First-principles data

In5SnSb3Te (P1)
functional: r²SCAN+rVV10
remark: without scattering by electrons
lattice contribution to the thermal conductivity along a at 300 K (Boltzmann transport, r2SCAN functional): 5.58 W/m·K
κ_lat,b (300 K, BTE, r2SCAN): 5.68 W/m·K
lattice thermal conductivity along the c axis at 300 K (BTE, r2SCAN): 5.64 W/m·K
isotopically pure average lattice thermal conductivity at 300 K (r2SCAN, BTE): 5.70 W/m·K
max. principal κ_L (300 K, BTE, r2SCAN): 5.76 W/m·K

rubidium tin arsenide RbSn₃As₃ (Pnma)
functional: r2SCAN meta-GGA
lattice contribution to the thermal conductivity along a at 300 K (Boltzmann transport, r2SCAN functional): 0.64 W/m·K
κ_lat,b (300 K, BTE, r2SCAN): 3.02 W/m·K
lattice thermal conductivity along the c axis at 300 K (BTE, r2SCAN): 0.24 W/m·K
phonon mean free path at 50% cumulative lattice thermal conductivity at 300 K (BTE, r2SCAN): 14.8 nm
isotopically pure average lattice thermal conductivity at 300 K (r2SCAN, BTE): 1.33 W/m·K
r2SCAN BTE 4ph share of heat-carrying phonon scattering at T = 300 K: 14.9 %

HoAsO4 (I41/amd)
functional: r2SCAN meta-GGA
lattice contribution to the thermal conductivity along a at 300 K (Boltzmann transport, r2SCAN functional): 10.16 W/m·K
κ_lat,b (300 K, BTE, r2SCAN): 10.16 W/m·K
lattice thermal conductivity along the c axis at 300 K (BTE, r2SCAN): 12.95 W/m·K
phonon mean free path at 50% cumulative lattice thermal conductivity at 300 K (BTE, r2SCAN): 52.3 nm
isotopically pure average lattice thermal conductivity at 300 K (r2SCAN, BTE): 11.10 W/m·K
r2SCAN BTE 4ph share of heat-carrying phonon scattering at T = 300 K: 5.0 %

YZnPO (R-3m)
functional: r2SCAN meta-GGA
lattice contribution to the thermal conductivity along a at 300 K (Boltzmann transport, r2SCAN functional): 9.80 W/m·K
κ_lat,b (300 K, BTE, r2SCAN): 9.80 W/m·K
lattice thermal conductivity along the c axis at 300 K (BTE, r2SCAN): 6.06 W/m·K
phonon mean free path at 50% cumulative lattice thermal conductivity at 300 K (BTE, r2SCAN): 68.5 nm
isotopically pure average lattice thermal conductivity at 300 K (r2SCAN, BTE): 8.72 W/m·K
r2SCAN BTE 4ph share of heat-carrying phonon scattering at T = 300 K: 7.4 %

CaF2 (Pnma)
functional: r2SCAN meta-GGA
lattice contribution to the thermal conductivity along a at 300 K (Boltzmann transport, r2SCAN functional): 2.86 W/m·K
κ_lat,b (300 K, BTE, r2SCAN): 2.90 W/m·K
lattice thermal conductivity along the c axis at 300 K (BTE, r2SCAN): 2.72 W/m·K
phonon mean free path at 50% cumulative lattice thermal conductivity at 300 K (BTE, r2SCAN): 3.8 nm
isotopically pure average lattice thermal conductivity at 300 K (r2SCAN, BTE): 2.83 W/m·K
r2SCAN BTE 4ph share of heat-carrying phonon scattering at T = 300 K: 16.0 %
experiment: CaF2 (Fm-3m): thermal conductivity = 10.1 W/(m K) (300 K), thermal conductivity = 9.7 W/(m K) (295 K, two-strip method)

CuCd₂GaSe₂S₂ (Cm)
functional: r²SCAN+rVV10
remark: without scattering by electrons
lattice contribution to the thermal conductivity along a at 300 K (Boltzmann transport, r2SCAN functional): 1.25 W/m·K
κ_lat,b (300 K, BTE, r2SCAN): 1.64 W/m·K
lattice thermal conductivity along the c axis at 300 K (BTE, r2SCAN): 1.08 W/m·K
isotopically pure average lattice thermal conductivity at 300 K (r2SCAN, BTE): 1.35 W/m·K
max. principal κ_L (300 K, BTE, r2SCAN): 1.64 W/m·K

rubidium aluminum antimonide Rb₆AlSb₃ (P2₁/m)
functional: r2SCAN meta-GGA
lattice contribution to the thermal conductivity along a at 300 K (Boltzmann transport, r2SCAN functional): 0.27 W/m·K
κ_lat,b (300 K, BTE, r2SCAN): 0.36 W/m·K
lattice thermal conductivity along the c axis at 300 K (BTE, r2SCAN): 0.31 W/m·K
phonon mean free path at 50% cumulative lattice thermal conductivity at 300 K (BTE, r2SCAN): 6.3 nm
isotopically pure average lattice thermal conductivity at 300 K (r2SCAN, BTE): 0.31 W/m·K
r2SCAN BTE 4ph share of heat-carrying phonon scattering at T = 300 K: 17.4 %

ordered ZnSnSb₁.₅P₀.₅ (C2)
functional: r2SCAN meta-GGA
lattice contribution to the thermal conductivity along a at 300 K (Boltzmann transport, r2SCAN functional): 9.98 W/m·K
κ_lat,b (300 K, BTE, r2SCAN): 10.76 W/m·K
lattice thermal conductivity along the c axis at 300 K (BTE, r2SCAN): 10.40 W/m·K
phonon mean free path at 50% cumulative lattice thermal conductivity at 300 K (BTE, r2SCAN): 176.0 nm
isotopically pure average lattice thermal conductivity at 300 K (r2SCAN, BTE): 10.71 W/m·K
r2SCAN BTE 4ph share of heat-carrying phonon scattering at T = 300 K: 12.0 %

chalcopyrite AgAlTe₂
functional: r2SCAN meta-GGA
lattice contribution to the thermal conductivity along a at 300 K (Boltzmann transport, r2SCAN functional): 1.67 W/m·K
κ_lat,b (300 K, BTE, r2SCAN): 1.67 W/m·K
lattice thermal conductivity along the c axis at 300 K (BTE, r2SCAN): 1.59 W/m·K
phonon mean free path at 50% cumulative lattice thermal conductivity at 300 K (BTE, r2SCAN): 68.8 nm
isotopically pure average lattice thermal conductivity at 300 K (r2SCAN, BTE): 1.65 W/m·K
r2SCAN BTE 4ph share of heat-carrying phonon scattering at T = 300 K: 23.0 %

orthorhombic Sr2Ge (Pnma)
functional: r2SCAN meta-GGA
lattice contribution to the thermal conductivity along a at 300 K (Boltzmann transport, r2SCAN functional): 1.17 W/m·K
κ_lat,b (300 K, BTE, r2SCAN): 1.24 W/m·K
lattice thermal conductivity along the c axis at 300 K (BTE, r2SCAN): 1.26 W/m·K
phonon mean free path at 50% cumulative lattice thermal conductivity at 300 K (BTE, r2SCAN): 10.2 nm
isotopically pure average lattice thermal conductivity at 300 K (r2SCAN, BTE): 1.23 W/m·K
r2SCAN BTE 4ph share of heat-carrying phonon scattering at T = 300 K: 9.0 %

rhombohedral BiAlO3 (R3c)
functional: r²SCAN+rVV10
lattice contribution to the thermal conductivity along a at 300 K (Boltzmann transport, r2SCAN functional): 4.91 W/m·K
κ_lat,b (300 K, BTE, r2SCAN): 4.91 W/m·K
lattice thermal conductivity along the c axis at 300 K (BTE, r2SCAN): 5.30 W/m·K
phonon mean free path at 50% cumulative lattice thermal conductivity at 300 K (BTE, r2SCAN): 42.7 nm
isotopically pure average lattice thermal conductivity at 300 K (r2SCAN, BTE): 5.04 W/m·K
r2SCAN BTE 4ph share of heat-carrying phonon scattering at T = 300 K: 12.8 %

Ge2TeSe2 (Cc)
functional: r²SCAN+rVV10
lattice contribution to the thermal conductivity along a at 300 K (Boltzmann transport, r2SCAN functional): 0.44 W/m·K
κ_lat,b (300 K, BTE, r2SCAN): 0.43 W/m·K
lattice thermal conductivity along the c axis at 300 K (BTE, r2SCAN): 0.42 W/m·K
phonon mean free path at 50% cumulative lattice thermal conductivity at 300 K (BTE, r2SCAN): 8.8 nm
isotopically pure average lattice thermal conductivity at 300 K (r2SCAN, BTE): 0.43 W/m·K
r2SCAN BTE 4ph share of heat-carrying phonon scattering at T = 300 K: 19.5 %

Zn3Hf2O7 (Cmc21)
functional: r2SCAN meta-GGA
lattice contribution to the thermal conductivity along a at 300 K (Boltzmann transport, r2SCAN functional): 3.47 W/m·K
κ_lat,b (300 K, BTE, r2SCAN): 3.42 W/m·K
lattice thermal conductivity along the c axis at 300 K (BTE, r2SCAN): 3.28 W/m·K
phonon mean free path at 50% cumulative lattice thermal conductivity at 300 K (BTE, r2SCAN): 43.3 nm
isotopically pure average lattice thermal conductivity at 300 K (r2SCAN, BTE): 3.41 W/m·K
r2SCAN BTE 4ph share of heat-carrying phonon scattering at T = 300 K: 6.3 %

Ag2BeSnS4 (I-42m)
functional: r2SCAN meta-GGA
lattice contribution to the thermal conductivity along a at 300 K (Boltzmann transport, r2SCAN functional): 1.30 W/m·K
κ_lat,b (300 K, BTE, r2SCAN): 1.30 W/m·K
lattice thermal conductivity along the c axis at 300 K (BTE, r2SCAN): 0.76 W/m·K
phonon mean free path at 50% cumulative lattice thermal conductivity at 300 K (BTE, r2SCAN): 6.9 nm
isotopically pure average lattice thermal conductivity at 300 K (r2SCAN, BTE): 1.13 W/m·K
r2SCAN BTE 4ph share of heat-carrying phonon scattering at T = 300 K: 27.0 %

calcium bismuth scandium oxide Ca₂BiScO₆ (P2₁/c)
functional: r²SCAN+rVV10
lattice contribution to the thermal conductivity along a at 300 K (Boltzmann transport, r2SCAN functional): 4.24 W/m·K
κ_lat,b (300 K, BTE, r2SCAN): 4.25 W/m·K
lattice thermal conductivity along the c axis at 300 K (BTE, r2SCAN): 4.62 W/m·K
phonon mean free path at 50% cumulative lattice thermal conductivity at 300 K (BTE, r2SCAN): 43.7 nm
isotopically pure average lattice thermal conductivity at 300 K (r2SCAN, BTE): 4.47 W/m·K
r2SCAN BTE 4ph share of heat-carrying phonon scattering at T = 300 K: 11.6 %

Ac2Ga2Te (R-3m)
functional: r²SCAN+D4
remark: without scattering by electrons; metallic, and in good metals electrons carry most of the heat; the lattice part leaves out scattering by electrons, so may be too high
lattice contribution to the thermal conductivity along a at 300 K (Boltzmann transport, r2SCAN functional): 6.03 W/m·K
κ_lat,b (300 K, BTE, r2SCAN): 6.03 W/m·K
lattice thermal conductivity along the c axis at 300 K (BTE, r2SCAN): 5.87 W/m·K
isotopically pure average lattice thermal conductivity at 300 K (r2SCAN, BTE): 6.03 W/m·K
max. principal κ_L (300 K, BTE, r2SCAN): 6.03 W/m·K

CdZnTe2 (I-42d)
functional: r2SCAN meta-GGA
lattice contribution to the thermal conductivity along a at 300 K (Boltzmann transport, r2SCAN functional): 5.66 W/m·K
κ_lat,b (300 K, BTE, r2SCAN): 5.66 W/m·K
lattice thermal conductivity along the c axis at 300 K (BTE, r2SCAN): 5.20 W/m·K
phonon mean free path at 50% cumulative lattice thermal conductivity at 300 K (BTE, r2SCAN): 150.5 nm
isotopically pure average lattice thermal conductivity at 300 K (r2SCAN, BTE): 5.59 W/m·K
r2SCAN BTE 4ph share of heat-carrying phonon scattering at T = 300 K: 18.3 %
experiment: Cd0.5Zn0.5Te (alloy, F-43m): thermal conductivity = 2.473 W/(m K) (295 K, photopyroelectric diffusivity and effusivity)

Li₃OBr antiperovskite
functional: r2SCAN meta-GGA
lattice contribution to the thermal conductivity along a at 300 K (Boltzmann transport, r2SCAN functional): 5.14 W/m·K
κ_lat,b (300 K, BTE, r2SCAN): 5.14 W/m·K
lattice thermal conductivity along the c axis at 300 K (BTE, r2SCAN): 5.14 W/m·K
phonon mean free path at 50% cumulative lattice thermal conductivity at 300 K (BTE, r2SCAN): 19.4 nm
isotopically pure average lattice thermal conductivity at 300 K (r2SCAN, BTE): 5.24 W/m·K
r2SCAN BTE 4ph share of heat-carrying phonon scattering at T = 300 K: 15.0 %

spinel AgIn₅S₈
functional: r2SCAN meta-GGA
lattice contribution to the thermal conductivity along a at 300 K (Boltzmann transport, r2SCAN functional): 2.29 W/m·K
κ_lat,b (300 K, BTE, r2SCAN): 2.29 W/m·K
lattice thermal conductivity along the c axis at 300 K (BTE, r2SCAN): 2.29 W/m·K
phonon mean free path at 50% cumulative lattice thermal conductivity at 300 K (BTE, r2SCAN): 57.0 nm
isotopically pure average lattice thermal conductivity at 300 K (r2SCAN, BTE): 2.29 W/m·K
r2SCAN BTE 4ph share of heat-carrying phonon scattering at T = 300 K: 9.4 %
experiment: AgIn5S8 (alloy, Fd-3m): thermal conductivity = 2.6 W/(m K) (300 K, absolute steady-state method)

lanthanum silver telluride La₄AgTe₃ (P2/c)
functional: r²SCAN+rVV10
remark: without scattering by electrons; metallic, and in good metals electrons carry most of the heat; the lattice part leaves out scattering by electrons, so may be too high
lattice contribution to the thermal conductivity along a at 300 K (Boltzmann transport, r2SCAN functional): 9.30 W/m·K
κ_lat,b (300 K, BTE, r2SCAN): 8.66 W/m·K
lattice thermal conductivity along the c axis at 300 K (BTE, r2SCAN): 8.58 W/m·K
isotopically pure average lattice thermal conductivity at 300 K (r2SCAN, BTE): 9.04 W/m·K
max. principal κ_L (300 K, BTE, r2SCAN): 9.55 W/m·K

GeMoO₄ (I4₁md)
functional: r2SCAN meta-GGA
remark: without scattering by electrons or spins
lattice contribution to the thermal conductivity along a at 300 K (Boltzmann transport, r2SCAN functional): 18.44 W/m·K
κ_lat,b (300 K, BTE, r2SCAN): 18.44 W/m·K
lattice thermal conductivity along the c axis at 300 K (BTE, r2SCAN): 31.35 W/m·K
isotopically pure average lattice thermal conductivity at 300 K (r2SCAN, BTE): 23.54 W/m·K
max. principal κ_L (300 K, BTE, r2SCAN): 31.35 W/m·K

α-Al2O3 (R-3c)
functional: r2SCAN meta-GGA
lattice contribution to the thermal conductivity along a at 300 K (Boltzmann transport, r2SCAN functional): 34.67 W/m·K
κ_lat,b (300 K, BTE, r2SCAN): 34.67 W/m·K
lattice thermal conductivity along the c axis at 300 K (BTE, r2SCAN): 38.19 W/m·K
phonon mean free path at 50% cumulative lattice thermal conductivity at 300 K (BTE, r2SCAN): 49.4 nm
isotopically pure average lattice thermal conductivity at 300 K (r2SCAN, BTE): 35.90 W/m·K
r2SCAN BTE 4ph share of heat-carrying phonon scattering at T = 300 K: 3.0 %
experiment: thermal conductivity = 31.2 W/(m K) (corundum, in the basal plane, 298 K), thermal conductivity = 38.9 W/(m K) (corundum, along c, 298 K)

ZnAl10O16 (R3m)
functional: r2SCAN meta-GGA
lattice contribution to the thermal conductivity along a at 300 K (Boltzmann transport, r2SCAN functional): 21.96 W/m·K
κ_lat,b (300 K, BTE, r2SCAN): 21.96 W/m·K
lattice thermal conductivity along the c axis at 300 K (BTE, r2SCAN): 22.12 W/m·K
phonon mean free path at 50% cumulative lattice thermal conductivity at 300 K (BTE, r2SCAN): 109.8 nm
isotopically pure average lattice thermal conductivity at 300 K (r2SCAN, BTE): 22.59 W/m·K
r2SCAN BTE 4ph share of heat-carrying phonon scattering at T = 300 K: 2.2 %

LiSi2N3 (Cmc21)
functional: r2SCAN meta-GGA
lattice contribution to the thermal conductivity along a at 300 K (Boltzmann transport, r2SCAN functional): 50.34 W/m·K
κ_lat,b (300 K, BTE, r2SCAN): 70.14 W/m·K
lattice thermal conductivity along the c axis at 300 K (BTE, r2SCAN): 66.58 W/m·K
phonon mean free path at 50% cumulative lattice thermal conductivity at 300 K (BTE, r2SCAN): 138.2 nm
isotopically pure average lattice thermal conductivity at 300 K (r2SCAN, BTE): 65.44 W/m·K
r2SCAN BTE 4ph share of heat-carrying phonon scattering at T = 300 K: 7.0 %